Simulation summary

orthorhombic ZnSrO2 (space group Pna2_1) / r²SCAN (remark: without LO-TO splitting) / ω_max(Γ) 573 cm^-1
cubic NiNa2H6 (space group Fm-3m) / r²SCAN (remark: without LO-TO splitting) / ω_max(Γ) 2012 cm^-1
NbO2 (space group P21/c) / PBEsol+U (remark: without LO-TO splitting) / ω_max(Γ) 710 cm^-1
orthorhombic CrMg2CaN4 (space group Pmn2_1) / r²SCAN (remark: without LO-TO splitting) / ω_max(Γ) 891 cm^-1
monoclinic BiGdO4 (space group C2/c) / r²SCAN (remark: without LO-TO splitting) / ω_max(Γ) 632 cm^-1
orthorhombic IrGaS (space group Pmn2_1) / r²SCAN (remark: without LO-TO splitting) / ω_max(Γ) 419 cm^-1
hcp Ru / r²SCAN (remark: without LO-TO splitting) / ω_max(Γ) 260 cm^-1
orthorhombic SnCdSbAs (space group I2_12_12_1) / r²SCAN+rVV10 (remark: without LO-TO splitting) / ω_max(Γ) 211 cm^-1
trigonal InBaIO6 (space group P312) / r²SCAN (remark: without LO-TO splitting) / ω_max(Γ) 693 cm^-1
orthorhombic AlBS3 (space group Cmc2_1) / r²SCAN+rVV10 (remark: without LO-TO splitting) / ω_max(Γ) 775 cm^-1
α-TeO2 (space group P4_12_12) / r²SCAN (remark: without LO-TO splitting) / ω_max(Γ) 779 cm^-1 [measured: highest zone-centre phonon = 786 cm⁻¹ (single crystal, 85 K, Raman scattering)]
orthorhombic GeSeS (space group Pmm2) / r²SCAN+rVV10 (remark: without LO-TO splitting) / ω_max(Γ) 416 cm^-1
SrSbF5 (space group P21/c) / r²SCAN (remark: without LO-TO splitting) / ω_max(Γ) 587 cm^-1
LaHO (space group P4/nmm) / r²SCAN (remark: without LO-TO splitting) / ω_max(Γ) 1014 cm^-1
monoclinic CaZnAsO4F (space group C2/c) / r²SCAN (remark: has imaginary modes; without LO-TO splitting) / ω_max(Γ) 848 cm^-1
rhombohedral Zr7Ca2O16 (space group R-3) / r²SCAN (remark: without LO-TO splitting) / ω_max(Γ) 786 cm^-1
rhombohedral Au3AsS3 (space group R3c) / r²SCAN (remark: without LO-TO splitting) / ω_max(Γ) 372 cm^-1
orthorhombic Ti5Si4 (space group Pnma) / r²SCAN (remark: without LO-TO splitting) / ω_max(Γ) 497 cm^-1
trigonal Ca3Te2S (space group P-3m1) / r²SCAN+rVV10 (remark: without LO-TO splitting) / ω_max(Γ) 261 cm^-1
orthorhombic Ni4La3Ge4 (space group Immm) / r²SCAN (remark: without LO-TO splitting) / ω_max(Γ) 254 cm^-1
cubic AlAs / r²SCAN (remark: without LO-TO splitting) / ω_max(Γ) 358 cm^-1 [measured: highest zone-centre phonon = 363 cm⁻¹ (zinc blende, Raman)]
orthorhombic GaScMgS4 (space group Pnma) / r²SCAN (remark: without LO-TO splitting) / ω_max(Γ) 406 cm^-1
orthorhombic MnLiO2 / r²SCAN+U (remark: without LO-TO splitting) / ω_max(Γ) 658 cm^-1 [measured: highest zone-centre phonon = 657 cm⁻¹ (powder, Raman)]
trigonal Nb2SrO6 (space group P-31m) / r²SCAN (remark: has imaginary modes; without LO-TO splitting) / ω_max(Γ) 743 cm^-1